First-principles data

Formula & Space group & System & Method & Remark & Cell volume per atom [Å^3/atom] & experimental value \\
\hline
Al3In4P5As2 & R3m & - & CHGNet 0.3.0 (machine-learned potential) & - & 24.4 & - \\
ZnCd2S2Te & P3m1 & +1.5% axial strain in the [1-100] direction & LDA & - & 24.8 & - \\
Sn2FeBa3O9 & P-3m1 & under 10 GPa & PBEsol & - & 12.7 & - \\
AgCu7 & P-6m2 & at 9 GPa & r2SCAN & - & 12.7 & - \\
TiPtSi & Pnma & - & optPBE-vdW & - & 15.2 & - \\
GaIn4P5 & I-4 & - & PBEsol & - & 24.2 & - \\
HfZrTi6N8 & Fmmm & - & SevenNet-0 (machine-learned potential) & - & 10.3 & - \\
C7H3F2Sb & P21/m & - & MACE-MPA-0+D3(BJ) (machine-learned potential) & doubtful: it relaxed to a cell whose proportions differ from the given one's by over 8% & 13.0 & - \\
Ni5AuCu4Bi2 & Cm & - & r2SCAN & - & 13.8 & - \\
Mg3Zn2S4Se & R3m & - & SevenNet-0 (machine-learned potential) & - & 22.6 & - \\
Fe4Ni3 & I4/mmm & - & MEAM (force field) & - & 11.6 & - \\
hexagonal WC & - & +2.4% axial strain in the [1-100] direction & r2SCAN+SOC & - & 10.6 & unstrained WC (P-6m2): volume = 10.38 Å³/atom (300 K, diffraction) \\
BaSnZrTiO6 & P4mm & - & PBEsol & - & 13.7 & - \\
delafossite CuYO2 & R-3m & - & HSE06 & - & 15.3 & - \\
HfV3 & P4/nmm & - & r2SCAN & - & 15.4 & - \\
SiTe & Cmc21 & +1.5% uniaxial strain along [001] & r2SCAN+rVV10 & - & 29.1 & - \\
Ta3Ca4NaO12 & Im-3m & - & r2SCAN+rVV10 & - & 12.8 & - \\
CoIr2W & P4/mmm & - & PBEsol & - & 13.4 & - \\
C14H12F12I2N2 & P-1 & under 4 GPa & r2SCAN+D3(BJ) & - & 9.7 & C14H12F12I2N2 (P-1) at ambient pressure: volume = 12.08 Å³/atom (90 K, diffraction) \\
Au2Mg2Eu & I4/mmm & - & PBEsol & - & 22.2 & - \\
Pd2Al & P63/mmc & - & MACE-MPA-0 (machine-learned potential) & - & 14.9 & - \\
CTe2 & P42/mnm & - & r2SCAN+D4 & - & 36.9 & - \\
V2TiC2 & Immm & - & PET-MAD-S 1.6 (machine-learned potential) & - & 11.1 & - \\
Si2H2Cl4 & P21/c & under 4 GPa & r2SCAN+D3(BJ) & - & 18.2 & - \\
Ag2CaC2O6 & P-3 & - & r2SCAN+rVV10 & - & 13.0 & - \\
As4Te3S3 & Cm & biaxially strained by -1.2% in the (001) plane & r2SCAN+D3(BJ) & - & 24.9 & - \\
Zr2HfN & Immm & biaxially strained by -0.75% in the (001) plane & PBEsol & - & 17.4 & - \\
HfZrNi2Si4 & P4mm & - & MACE-MPA-0 (machine-learned potential) & - & 15.1 & - \\
NbTaC2 & P-6m2 & under 5 GPa & PBEsol & - & 10.8 & - \\
NbLi3S2Se2 & Cmm2 & - & PET-OMat-S (machine-learned potential) & - & 29.6 & - \\
NbRb3Se2Te2 & Fmm2 & - & PET-OMat-S (machine-learned potential) & - & 42.1 & - \\
GaMn6Ge & P4/mmm & - & PBEsol & not the ground state & 11.6 & - \\